DFT results

Within r2SCAN+rVV10, TiSe [P-6m2] (on the lattice of TiS) is found to have a near-Fermi-level density of states (DOS, window half-width ≈ 0.2 eV) of 0.157 states/eV per atom and a mean magnitude of the group velocity on the Fermi surface of 2.853 10⁵ m/s. Within DFT-PBEsol, B1 zirconium nitride (ε_[110] = +1.5%, uniaxial) is found to have a near-Fermi-level density of states (DOS, window half-width ≈ 0.2 eV) of 0.328 states/eV per atom, a mean magnitude of the group velocity on the Fermi surface of 10.21 10⁵ m/s, an isotropically averaged Drude plasma energy of 8.806 eV, a ρ0λ averaged over transport directions of 6.669 10⁻¹⁶ Ω m², an E_strained − E_unstrained of 2.543 meV/atom and a σ (uniaxial, tension positive) of 4.849 GPa. Experimentally, ZrN (Fm-3m) has a plasma energy of 8.07 eV (at room temperature, by spectroscopic ellipsometry, on an epitaxial film). Within revPBE, barium [Im-3m] (at 4.5 GPa) (remark: doubtful) is found to have a near-Fermi-level density of states (DOS, window half-width ≈ 0.2 eV) of 1.123 states/eV per atom. fcc aluminum (ε_[110] = +0.5%, uniaxial) was studied in DFT-PBEsol, where its near-Fermi-level density of states (DOS, window half-width ≈ 0.2 eV) equals 0.386 states/eV per atom, its mean magnitude of the group velocity on the Fermi surface equals 14.90 10⁵ m/s, its isotropically averaged Drude plasma energy equals 12.44 eV, its ρ0λ averaged over transport directions equals 5.009 10⁻¹⁶ Ω m², its E_strained − E_unstrained equals 0.232 meV/atom and its σ (uniaxial, tension positive) equals 0.738 GPa. In experiments on unstrained Al (Fm-3m), the plasma energy is 15.1 eV (Drude plasma energy) and the product of resistivity and mean free path is 7.6 10⁻¹⁶ Ω m² (single crystal, by Fuchs' model, residual resistivity against thickness). ScNi2Si2 (scandium nickel silicide) [I4/mmm] was studied in DFT (LDA), where its near-Fermi-level density of states (DOS, window half-width ≈ 0.2 eV) equals 0.684 states/eV per atom. Within DFT-PBE, fcc lead is found to have a near-Fermi-level density of states (DOS, window half-width ≈ 0.2 eV) of 0.497 states/eV per atom and a mean magnitude of the group velocity on the Fermi surface of 14.13 10⁵ m/s. ZrVN [P4/nmm] was studied in DFT-PBE, where its near-Fermi-level density of states (DOS, window half-width ≈ 0.2 eV) equals 0.441 states/eV per atom. rock salt lanthanum monosulfide [Fm-3m] (-0.8% (001) biaxial strain) was studied in DFT-PBE, where its near-Fermi-level density of states (DOS, window half-width ≈ 0.2 eV) equals 0.577 states/eV per atom, its mean magnitude of the group velocity on the Fermi surface equals 6.866 10⁵ m/s, its isotropically averaged Drude plasma energy equals 5.731 eV, its bare in-plane plasma frequency ωp,ab equals 5.762 eV, its ħω_p,c equals 5.667 eV and its ρ0λ averaged over transport directions equals 11.14 10⁻¹⁶ Ω m². titanium(III) oxide [P-3m1] was studied in RPBE, where its near-Fermi-level density of states (DOS, window half-width ≈ 0.2 eV) equals 0.424 states/eV per atom. AuCu3-type MgPd3 was studied in DFT-PBEsol, where its near-Fermi-level density of states (DOS, window half-width ≈ 0.2 eV) equals 1.000 states/eV per atom, its VRH shear modulus G equals 48.01 GPa, its polycrystalline Young's modulus (Hill) equals 130.3 GPa, its elastic tensor component C11 equals 184.3 GPa, its elastic tensor component C12 equals 135.7 GPa and its elastic tensor component C44 equals 75.55 GPa. Within BLYP+SOC, TiAg intermetallic [P4/nmm] is found to have a near-Fermi-level density of states (DOS, window half-width ≈ 0.2 eV) of 0.592 states/eV per atom and a mean magnitude of the group velocity on the Fermi surface of 3.878 10⁵ m/s. Heusler MgNi2In was studied in DFT-PBEsol, where its near-Fermi-level density of states (DOS, window half-width ≈ 0.2 eV) equals 0.591 states/eV per atom, its mean magnitude of the group velocity on the Fermi surface equals 5.769 10⁵ m/s, its VRH shear modulus G equals 43.54 GPa, its polycrystalline Young's modulus (Hill) equals 116.7 GPa, its elastic tensor component C11 equals 140.8 GPa and its elastic tensor component C12 equals 112.5 GPa. Within DFT (r2SCAN), Ru3Al intermetallic [Immm] is found to have a near-Fermi-level density of states (DOS, window half-width ≈ 0.2 eV) of 0.888 states/eV per atom, a mean magnitude of the group velocity on the Fermi surface of 3.311 10⁵ m/s, an isotropically averaged Drude plasma energy of 5.188 eV and a ρ0λ averaged over transport directions of 7.762 10⁻¹⁶ Ω m². Within LAK, V3Co intermetallic [Pm-3n] (remark: doubtful: a missing or small moment may come from starting with too little spin, or none) is found to have a near-Fermi-level density of states (DOS, window half-width ≈ 0.2 eV) of 0.598 states/eV per atom. Within AM05, B2 MgY [Pm-3m] (+2.4% axial strain along [110] at fixed cross-section) is found to have a near-Fermi-level density of states (DOS, window half-width ≈ 0.2 eV) of 1.252 states/eV per atom, a mean magnitude of the group velocity on the Fermi surface of 2.948 10⁵ m/s, an isotropically averaged Drude plasma energy of 3.851 eV, a ρ0λ averaged over transport directions of 11.40 10⁻¹⁶ Ω m², an E_strained − E_unstrained of 3.997 meV/atom and a σ (uniaxial, tension positive) of 2.041 GPa. Within DFT-PBEsol, L10 PtZn is found to have a near-Fermi-level density of states (DOS, window half-width ≈ 0.2 eV) of 0.214 states/eV per atom, a mean magnitude of the group velocity on the Fermi surface of 11.61 10⁵ m/s, a VRH shear modulus G of 74.36 GPa, a polycrystalline Young's modulus (Hill) of 198.9 GPa, an elastic tensor component C11 of 339.2 GPa and an elastic tensor component C12 of 113.1 GPa.